DFT results

r²SCAN+D3(BJ) run on MoTe2 [P21/m] finished: cell length a = 6.329 Å, lattice parameter b = 3.500 Å, unit-cell parameter c = 13.91 Å, theoretical density = 7.578 g/cm³, avg. NN distance r_NN = 2.733 Å, ∠(a, c) of the conventional cell = 92.95 deg; vs measured: a = 6.327, b = 3.475 Å (1T' monoclinic, XRD, on the paper's own axes), density 7.67 g/cm³ (β, monoclinic)
rev-vdW-DF2 run on GeH, neutral Ge vacancy in a sheet, 36-atom cell finished: ionization potential = 4.58 eV